{"formula": "BiAlO3", "sg": "Pmm2, orthorhombic", "case": "P = 12 GPa", "xc": "DFT (PBE)", "N(E) within ~0.2 eV of EF [states/eV per atom]": 0.354}
{"formula": "Ti3MoSi4", "sg": "Pm, monoclinic", "xc": "PET-MAD-S 1.6 (machine-learned potential)", "remark": "without LO-TO splitting", "highest phonon wavenumber at q = 0 (without LO–TO splitting) [1/cm]": 465}
{"formula": "In3P2As", "sg": "Imm2, orthorhombic", "xc": "DFT (PBE)", "remark": "doubtful", "θD from elastic constants [K]": 266.6}
{"formula": "Ga3P2N", "sg": "Cc, monoclinic", "case": "under uniaxial strain of +3% in the [100] direction", "xc": "GLLB-SC", "harmonic mean of the directional hole effective masses [mₑ]": 0.310}
{"formula": "NbO", "sg": "Pm-3m, cubic", "xc": "DFT-LDA", "V/N [Å^3/atom]": 12.3, "observed": "volume = 12.44 Å³/atom (diffraction)"}
{"formula": "Sc2AlGaN4", "sg": "P-1, triclinic", "case": "P-1 ordering, 80% unlike pairs", "xc": "PBE0", "theoretical energy gap [eV]": 2.94}
{"formula": "GeSc2Se2Te2", "sg": "R3m", "xc": "rVV10", "formation energy [eV/atom]": -1.07}
{"formula": "LiSbO2", "sg": "P4mm, tetragonal", "xc": "MACE-MPA-0+D3(BJ) (machine-learned potential)", "remark": "doubtful: it relaxed to a cell whose proportions differ from the given one's by over 8%", "formation energy [eV/atom]": -1.73}
{"formula": "AuCdSi", "sg": "Fmmm, orthorhombic", "xc": "PBE+D3(BJ)", "theoretical energy gap [eV]": 0.00}
{"formula": "RuNbO4", "sg": "Cmmm, orthorhombic", "xc": "DFT (PBEsol)", "unit cell dimension a [Å]": 6.494, "lattice parameter b [Å]": 6.596, "unit-cell parameter c [Å]": 3.093, "theoretical density [g/cm3]": 6.465, "mean distance to the closest neighbouring atom [Å]": 1.997, "shortest Ru nearest-neighbour distance [Å]": 1.991}
{"formula": "CsK3Cl4", "sg": "Pm-3m", "case": "-0.8% biaxial strain in the (001) plane", "xc": "CHGNet 0.3.0 (machine-learned potential)", "E(ε) − E(0) [meV/atom]": 0.588, "mean in-plane stress σ∥ (positive = tensile) [GPa]": -0.302}
{"formula": "Ti2W2MoS10", "case": "sheet, on the lattice of Nb2W2MoS10", "xc": "hybrid DFT (HSE06)", "theoretical energy gap [eV]": 0.46}
{"formula": "RbCs3BrICl2", "sg": "P4/mmm, tetragonal", "xc": "DFT-LDA", "formation energy [eV/atom]": -2.25}
{"formula": "Ga4P2AsSb", "sg": "Amm2", "case": "+3% uniaxial strain along [100]", "xc": "DFT (r2SCAN)", "unit cell dimension a [Å]": 4.132, "lattice parameter b [Å]": 8.023, "unit-cell parameter c [Å]": 11.23, "theoretical density [g/cm3]": 4.795, "mean distance to the closest neighbouring atom [Å]": 2.432, "shortest Sb nearest-neighbour distance [Å]": 2.573}
{"formula": "Mg4ZnO5", "sg": "R-3m, rhombohedral", "case": "(10-10) plane strained biaxially by +1.5%", "xc": "rigid-ion Morse (force field)", "V/N [Å^3/atom]": 9.6}
{"formula": "HfMoN2", "sg": "P-6, hexagonal", "case": "under uniaxial strain of +3% in the [0001] direction", "xc": "WC", "V/N [Å^3/atom]": 11.7}